HSE06 run on (001) ordered BeSnAs₁.₅P₀.₅ surface in C2, As termination above Sn, from the bulk band edges finished: E_vac − E_VBM = 4.86 eV
r2SCAN run on (112̄0) In1 O6 Sb1 Zn2 surface in R3, 2 O termination above O, from the bulk band edges finished: E_vac − E_VBM = 7.63 eV
r2SCAN run on (112̄) Cu2 H3 K1 O10 Se2 surface in C2/m, half a plane of O termination above HO (out of HO₂), CuHSeO₂ (out of KCuHSe₂O₂), HO (out of HO₂), half a plane of O and Cu, from the bulk band edges finished: E_vac − E_VBM = 7.22 eV
HSE06 run on (110) Mn1 S4 Sc2 surface in Fd3̄m, half a plane of S termination above half a plane of Sc, half a plane of S and MnScS₂, from the bulk band edges finished: E_vac − E_VBM = 6.65 eV
r2SCAN run on (001) alpha-Na₃AlH₆ surface, H termination above H and NaAl, from the bulk band edges finished: E_vac − E_VBM = 4.90 eV
r2SCAN run on Nd3UO6Cl3 in P63/m, (10-10) surface, ending in Cl over Nd, from the bulk band edges (remark: 4f levels left out) finished: E_vac − E_VBM = 6.09 eV
HSE06 run on (010) Ag1 As1 O4 Sr1 surface in Cmcm, half a plane of O termination above Ag, from the bulk band edges finished: E_vac − E_VBM = 7.55 eV
r2SCAN run on (101) Na2 Ni1 O2 Rb1 surface in I4/mmm, half a plane of Rb termination above Na, from the bulk band edges (remark: The ionisation energy lies outside the usual range, so it may be wrong) finished: E_vac − E_VBM = 1.00 eV
HSE06 run on (0001) Ba1 Fe1 H8 Mg2 surface in P3̄m1, H termination above Ba, from the bulk band edges finished: E_vac − E_VBM = 5.16 eV
HSE06 run on (001) Cl2 Cu2 O5 Te2 surface in P4̄, Cu₂O₂ termination above 2 Cl, from the bulk band edges finished: E_vac − E_VBM = 7.93 eV
HSE06 run on (100) cubic inverse perovskite Ca₃SiO surface, half a plane of Ca₂O termination above CaSi, from the bulk band edges (remark: The ionisation energy lies outside the usual range, so it may be wrong) finished: E_vac − E_VBM = 1.53 eV
HSE06 run on (010) K₂Fe(SO₄)₂·6H₂O surface in P2₁/c, O termination above H, from the bulk band edges finished: E_vac − E_VBM = 5.19 eV
r2SCAN+rVV10 run on (011) HgC₄N₃H₅Cl₂ surface in P2₁/m, Cl (out of HCl₂) termination above Hg, from the bulk band edges finished: E_vac − E_VBM = 6.69 eV
HSE06 run on (100) S3 Sn2 surface in P2₁/m, S termination above SnS, from the bulk band edges finished: E_vac − E_VBM = 5.50 eV [expt.: S3 Sn2 (Pnma): ionisation energy 4.66 eV (single crystal, XPS valence band edge and secondary electron cutoff)]
HSE06 run on SiAsTe3 in R-3, (0001) surface, ending in 3 Te over Si, from the bulk band edges finished: E_vac − E_VBM = 4.95 eV
r2SCAN+rVV10 run on (011) C₅H₆O₆U surface in P2₁/c, O termination above half a plane of O and H, from the bulk band edges finished: E_vac − E_VBM = 7.95 eV